DFT results

ordered Sc$_{0.6}$In$_{0.4}$N in I4/mmm, No. 139, biaxially strained by -3% in the (001) plane
functional: GGA-PBE
volume: 11.7 Å³/atom

ordered BaZr$_{0.5}$Ti$_{0.5}$O$_{3}$ in Pmm2, No. 25, P = 3 GPa
functional: rigid-ion Morse (force field)
remark: doubtful
volume: 13.6 Å³/atom

Au2HgSnSe4 in I-42m
functional: MACE-MPA-0 (machine-learned potential)
volume: 28.9 Å³/atom

HfZrN2 in P3m1
functional: GGA-PBEsol
volume: 11.6 Å³/atom

InGa2AlAs4 in R3m, -2% uniaxial strain along [0001]
functional: PBE+D4
volume: 24.1 Å³/atom

In1 Na3 in Fm$\bar{3}$m, No. 225
functional: WC
volume: 28.8 Å³/atom

TaWC2 in P4/mmm, -1.2% biaxial strain in the (001) plane
functional: r²SCAN
volume: 10.5 Å³/atom

Si4 Ta1 Ti3 in Pmmm, No. 47
functional: GGA-PBEsol
volume: 14.5 Å³/atom

Sb in P63/mmc
functional: PET-OMAD-S (machine-learned potential)
volume: 28.5 Å³/atom
experiment: Sb (R-3m): volume 29.99 Å³/atom (78 K, diffraction)

Ge2 N2 O1 in Cmc2$_{1}$, No. 36
functional: GGA-PBEsol
volume: 13.9 Å³/atom
experiment: volume 13.68 Å³/atom (diffraction)

ordered In$_{0.5}$Al$_{0.5}$P$_{0.5}$As$_{0.5}$ in R3m, No. 160
functional: MACE-MPA-0 (machine-learned potential)
volume: 24.7 Å³/atom

S2 Ti1 in P$\bar{3}$m1, No. 164
functional: LDA
volume: 17.2 Å³/atom
experiment: volume 19.14 Å³/atom (diffraction)